DFT results

orthorhombic Rb3KI4 (#65), -3% equibiaxial strain in (001); SCAN+rVV10; volume 46 A^3/atom
tetragonal ZrNiCuSi2 (#119); BLYP; DOS near E_F (about ±0.2 eV) 0.303 states/eV per atom
tetragonal Al3As2Sb (#119); r²SCAN; wavenumber of the lowest-lying optical phonon at the Brillouin zone centre (negative if imaginary) 77.51 1/cm; average lattice thermal conductivity at room temperature 47.63 W/(m K); lattice contribution to the thermal conductivity normal to the c axis at room temperature 54.39 W/(m K); orientation-averaged phonon thermal conductivity at room temperature for isotopically pure material 48.56 W/(m K)
orthorhombic B5PAs2Sb2 (#44); PBEsol+D3(BJ); computed band gap E_g 0.3 eV
trigonal Pt4Se3S5 (#156); sX-LDA (remark: doubtful: the gap is so narrow that the bands may be crossed or inverted); computed smallest valence-to-conduction band gap at the same k-point 0.648 eV
orthorhombic Ba2Ta2O7 (#74), applied [001]–[010] shear of +3.6%; r2SCAN+D3(BJ)-ATM; E(ε) − E(0) 6.068 meV atom⁻¹; shear stress 3.661 GPa
monoclinic SrGa4O7 (#15), -0.75% uniaxial strain parallel to [010]; SCAN0; computed band gap E_g 5.4 eV
BaAl2Se4 (Cccm), on the lattice of BaAl2S4; DD-RSH-CAM; computed smallest valence-to-conduction band gap at the same k-point 4.358 eV
NaYBi2O6 (R3); r²SCAN; ΔH_f -1.9 eV/atom
tetragonal Rb5AuI4 (#139); HISS; computed smallest valence-to-conduction band gap at the same k-point 3.546 eV
rhombohedral Mg3Zn4S7 (#160); r²SCAN; CBM effective mass 0.22 m_e
hexagonal ScAlGe (#189); r²SCAN; DOS near E_F (about ±0.2 eV) 0.391 states/eV per atom
tetragonal RuNi (#129); PBEsol+DMFT; maximum long-time d-shell magnetic moment in the paramagnetic phase 0.159 μB; maximum equal-time d-shell moment 1.587 μB; quasiparticle mass renormalisation 1.508
triclinic Na2CdZn3AlGaS8 (#1); r²SCAN; B_0 59 GPa
triclinic ZnLuGaSe2STe (#1); r²SCAN; S-wave velocity of the polycrystalline material 1.558 km s⁻¹; Debye temperature Θ_D from the average sound velocity 172.5 K
triclinic In2GaAlSb2As2 (#1); GGA-PBEsol; modulus of rigidity (Hill average) 28.63 GPa; E_Hill 73.09 GPa; highest Γ-point phonon frequency of the simulation cell 336.8 1/cm; ΔE_mix vs. I-4 In2GaAlAs4 and I-4 In2GaAlSb4 11.63 meV atom⁻¹; Poisson's ratio from the Hill-averaged bulk and shear moduli 0.276; calculated Vickers hardness (empirical relation) 4.323 GPa
LaRh2Si2N (I4/mmm); vdW-DF3-opt1; DOS near E_F (about ±0.2 eV) 0.365 states/eV per atom
orthorhombic HfZr2VN4 (#47), in the unit cell of HfZr2TiN4; LDA; DOS near E_F (about ±0.2 eV) 0.493 states/eV per atom; largest on-site spin moment 0.000 μB
MoRu2Co (P4/mmm); LDA; ΔH_f 0.0 eV/atom
orthorhombic Hf2SnGeO8 (#21); r²SCAN; wavenumber of the lowest-lying optical phonon at the Brillouin zone centre (negative if imaginary) 109.9 1/cm; mean high-frequency relative permittivity 3.875; long-wavelength refractive index n_∞ averaged over polarisation directions 1.968
SnSi7 (Pm); GFN1-xTB (tight binding); volume 23 A^3/atom
Mg4IrPtIn2 (P-6m2); GGA-PBEsol (remark: without LO-TO splitting); ω_max(Γ) 307 1/cm
MgPb3Sn2Te6 (C2/m); GGA-PBEsol (remark: doubtful); CBM effective mass 0.19 m_e
tetragonal MnCo2FeN (#123); PET-OMat-S (machine-learned potential); single-crystal elastic constant C44 63.35 GPa; Poisson's ratio from the Hill-averaged bulk and shear moduli 0.303; longitudinal sound velocity v_l (polycrystalline) 6.097 km s⁻¹; S-wave velocity of the polycrystalline material 3.239 km s⁻¹; Debye temperature Θ_D from the average sound velocity 492.6 K
orthorhombic AcLuSe3 (#63); GGA-PBEsol (remark: without LO-TO splitting); ω_max(Γ) 212 1/cm
Ru3GeSi2 (P4/mmm); HSE; computed band gap E_g 0.0 eV
tetragonal Mg3BN3 (#123), initial space group P4/mmm; rSCAN; volume 11 A^3/atom [experimental value: Mg3BN3 (P63/mmc): volume 12.46 Å³/atom (diffraction)]
tetragonal Mg3Sc4Ti (#123); PET-OMat-S (machine-learned potential); modulus of rigidity (Hill average) 26.68 GPa; E_Hill 67.91 GPa; single-crystal elastic constant C11 91.64 GPa; single-crystal elastic constant C12 14.45 GPa; single-crystal elastic constant C13 42.79 GPa; single-crystal elastic constant C33 64.44 GPa
hexagonal ZrNiP (#187); HSE (remark: doubtful: it includes the strain energy of another functional's geometry); ΔH_f -1.3 eV/atom
trigonal In2GaP3 (#156), -0.75% equibiaxial strain in (0001); GFN1-xTB (tight binding); E(ε) − E(0) 1.149 meV atom⁻¹; mean in-plane stress (negative in compression) -0.994 GPa
luzonite-type InGa3P4 (#215); WC; computed smallest valence-to-conduction band gap at the same k-point 1.102 eV
cubic CoSbTe (#198); GGA-PBEsol (remark: doubtful: the gap is so narrow that the bands may be inverted); CBM effective mass 1.26 m_e